{"formula": "CsAlO2", "sg": "Fd-3m", "case": "(111)-oriented surface", "xc": "DFT (r2SCAN)", "ionization energy [eV]": 2.96}
{"formula": "YSc3O6", "sg": "P2_1/m", "case": "(30-1)-oriented surface", "xc": "r2SCAN+rVV10", "ionization energy [eV]": 6.23}
{"formula": "sulvanite Cu3NbTe4", "sg": "P-43m", "case": "(100)-oriented surface", "xc": "DFT (r2SCAN)", "ionization energy [eV]": 4.56}
{"formula": "Ag2MgSnS4", "sg": "Pc", "case": "(010)-oriented surface", "xc": "r2SCAN+rVV10", "ionization energy [eV]": 5.94}
{"formula": "NdAsTe", "sg": "Pnma", "case": "(101)-oriented surface", "xc": "DFT (r2SCAN)", "remark": "4f levels left out", "ionization energy [eV]": 4.21}
{"formula": "Sr2H2Te", "sg": "P-3m1", "case": "(01-11)-oriented surface", "xc": "DFT (r2SCAN)", "ionization energy [eV]": 4.54}
{"formula": "Sr24Hf5TiO36", "sg": "P-3", "case": "(11-20)-oriented surface", "xc": "DFT (r2SCAN)", "ionization energy [eV]": 4.02}
{"formula": "Ag3TaS4", "sg": "P-43m", "case": "(100) surface", "xc": "DFT (r2SCAN)", "ionization energy [eV]": 4.64}
{"formula": "stannite Cu2CdGeS4", "case": "(001)-oriented surface", "xc": "DFT (r2SCAN)", "ionization energy [eV]": 5.09}
{"formula": "Pb2SbI", "sg": "R-3m", "case": "(0001)-oriented surface", "xc": "r2SCAN+rVV10", "ionization energy [eV]": 4.64}
{"formula": "O'3-NaNiO2", "case": "(10-1)-oriented surface", "xc": "DFT (r2SCAN)", "ionization energy [eV]": 4.38}
{"formula": "Fe2SiO4", "sg": "R3m", "case": "(11-20)-oriented surface", "xc": "DFT (r2SCAN)", "ionization energy [eV]": 4.68}
{"formula": "CaGeO3 perovskite", "sg": "Pnma", "case": "(012)-oriented surface", "xc": "DFT (r2SCAN)", "ionization energy [eV]": 6.84}
{"formula": "K2ZnSnTe4", "sg": "I-42m", "case": "(110)-oriented surface", "xc": "DFT (r2SCAN)", "ionization energy [eV]": 3.45}
{"formula": "CuGeO3", "sg": "P-1", "case": "(001)-oriented surface", "xc": "r2SCAN+U+rVV10", "ionization energy [eV]": 7.02}
{"formula": "Cs6SeI4", "sg": "R-3c", "case": "(11-20) surface", "xc": "r2SCAN+rVV10", "ionization energy [eV]": 3.62}
{"formula": "LiZnPS4", "sg": "I-4", "case": "(100)-oriented surface", "xc": "r2SCAN+rVV10", "ionization energy [eV]": 6.51}
{"formula": "monazite-type CaSO4", "case": "(011)-oriented surface", "xc": "DFT (r2SCAN)", "ionization energy [eV]": 7.54}
{"formula": "Ba(SCN)2", "sg": "C2/c", "case": "(100)-oriented surface", "xc": "DFT (r2SCAN)", "ionization energy [eV]": 6.54}
{"formula": "Cs2HgIBr3", "sg": "P2_1/m", "case": "(10-1)-oriented surface", "xc": "DFT (r2SCAN)", "ionization energy [eV]": 5.91}
{"formula": "ZrSnO4", "sg": "P2/c", "case": "(111)-oriented surface", "xc": "r2SCAN+rVV10", "ionization energy [eV]": 7.22}
{"formula": "CaSnO3", "sg": "R-3", "case": "(0001) surface", "xc": "DFT (r2SCAN)", "ionization energy [eV]": 4.40, "experiment": "CaSnO3 (Pnma): ionisation energy 8.207 eV (film, 17 nm, in situ UPS)"}
{"formula": "α-ZnP2O6", "sg": "C2/c", "case": "(110)-oriented surface", "xc": "DFT (r2SCAN)", "ionization energy [eV]": 8.19}
{"formula": "Na2NiF4", "sg": "Pbam", "case": "(111)-oriented surface", "xc": "DFT (r2SCAN)", "ionization energy [eV]": 5.41}
{"formula": "CaBi2S2F4", "sg": "I4/mmm", "case": "(114) surface", "xc": "DFT (r2SCAN)", "ionization energy [eV]": 5.42}
{"formula": "Ba2CuO2Cl", "sg": "R-3m", "case": "(10-14)-oriented surface", "xc": "r2SCAN+rVV10", "ionization energy [eV]": 3.46}
{"formula": "cubic SrF2", "sg": "Fm-3m", "case": "(111)-oriented surface", "xc": "r2SCAN+U+rVV10", "ionization energy [eV]": 8.13, "experiment": "SrF2 (Fm-3m): ionisation energy 10.96 eV (printed as work function, Fermi energy plus half the gap)"}
{"formula": "LaSb3O9", "sg": "P2_1/m", "case": "(10-2)-oriented surface", "xc": "DFT (r2SCAN)", "ionization energy [eV]": 6.92}
{"formula": "CsTlF4", "sg": "Pbcm", "case": "(100)-oriented surface", "xc": "DFT (r2SCAN)", "ionization energy [eV]": 6.17}
{"formula": "PbIn2S4", "sg": "Pnma", "case": "(100) surface", "xc": "r2SCAN+rVV10", "ionization energy [eV]": 6.40}
{"formula": "CuSbS3", "sg": "P2_1/c", "case": "(100)-oriented surface", "xc": "DFT (r2SCAN)", "ionization energy [eV]": 4.80}
{"formula": "MgHgS2", "sg": "I-42d", "case": "(110) surface", "xc": "DFT (r2SCAN)", "ionization energy [eV]": 6.36}